First-principles data

PBE+D3(BJ) run on MoReS4 (molybdenum rhenium sulfide) (Pmmn) finished: lattice constant a = 3.113 Å, lattice constant b = 12.06 Å, lattice constant c = 5.447 Å, density = 6.666 g/cm³, mean distance to the nearest neighbour = 2.385 Å, mean spacing of the layers = 6.029 Å
PBE run on B2 GaNi (Pm-3m), Cu-on-Ni substitution, on 1 of 16 sublattice sites finished: lattice constant a = 2.924 Å, mean distance from the doped site to its 8 nearest neighbours = 2.568 Å, change in volume per atom = 0.581 %
PBE run on SiC (R-3m), Ga substituting for Si, 3.85% Ga finished: lattice constant a = 3.100 Å, lattice constant c = 16.09 Å, mean distance from the doped site to its 3 nearest neighbours = 2.040 Å, change in volume per atom = 0.555 %
PBEsol run on tetratantalum hafnium pentacarbide (C2/m) finished: lattice constant a = 10.48 Å, lattice constant b = 3.158 Å, lattice constant c = 7.743 Å
PBE run on YCoC2 (Amm2) finished: lattice constant a = 3.584 Å, lattice constant b = 4.501 Å, lattice constant c = 5.973 Å, density = 5.924 g/cm³, mean distance to the nearest neighbour = 1.833 Å, shortest distance between two atoms = 1.382 Å; vs expt.: a = 3.54, b = 4.52, c = 6.03 Å (on the paper's own axes)
PBEsol run on shandite Sn2Ni3S2 finished: lattice constant a = 5.421 Å, lattice constant c = 13.04 Å; vs expt.: a = 5.471, c = 13.209 Å (powder neutron diffraction at room temperature)
PBE run on InAlN2 (indium aluminum nitride) (P3m1) finished: lattice constant a = 3.335 Å, lattice constant c = 5.495 Å
PBEsol run on Pb4SnSe5 (lead tin selenide) (R-3m), Sb-on-Pb substitution (site 1 of 2), 8.33% Sb doping finished: lattice constant a = 4.269 Å, lattice constant c = 53.05 Å, mean distance from the doped site to its 6 nearest neighbours = 2.920 Å, change in volume per atom = -0.582 %
PBEsol run on Ag2TaNbO6 (silver tantalum niobium oxide) (R-3) finished: lattice constant a = 5.469 Å, lattice constant c = 13.82 Å, density = 8.145 g/cm³, mean distance to the nearest neighbour = 2.063 Å, shortest distance between two atoms = 1.990 Å
PBEsol run on CdHg5S5Se (P3m1) finished: lattice constant a = 4.188 Å, lattice constant c = 20.52 Å
r2SCAN+D3(BJ) run on Pt3SSe5 (Cm), As-on-Se substitution (site 5 of 5), on 1 of 15 sublattice sites finished: lattice constant a = 11.98 Å, lattice constant b = 3.712 Å, lattice constant c = 8.196 Å, mean distance from the doped site to its 3 nearest neighbours = 2.507 Å, change in volume per atom = -3.102 %
PBEsol run on TiCo intermetallic (Pm-3m) finished: lattice constant a = 2.941 Å, density = 6.975 g/cm³, mean distance to the nearest neighbour = 2.547 Å, shortest distance between two atoms = 2.547 Å; vs expt.: a = 2.995 Å (CsCl type)
PBE run on wurtzite CuCl (P63mc) finished: lattice constant a = 3.831 Å, lattice constant c = 6.339 Å, density = 4.081 g/cm³, mean distance to the nearest neighbour = 2.341 Å, shortest distance between two atoms = 2.341 Å; vs expt.: a = 3.91, c = 6.42 Å (wurtzite, high-temperature phase); CuCl (nantokite, F-43m): density = 4.14 g/cm³ (measured specific gravity)
PBE run on HfTiN2 (hafnium titanium nitride) (P4/mmm) finished: lattice constant a = 3.126 Å, lattice constant c = 4.406 Å
PBEsol run on TiSi3C4 (P-4m2), Sc-on-Ti substitution, on 1 of 4 sublattice sites finished: lattice constant a = 3.134 Å, lattice constant c = 9.095 Å, mean distance from the doped site to its 4 nearest neighbours = 2.148 Å, change in volume per atom = 1.240 %
PBE+D3(BJ) run on ZrHfSSe3 (P3m1), with +0.75% equibiaxial strain applied parallel to (0001) finished: lattice constant a = 3.728 Å, lattice constant c = 11.92 Å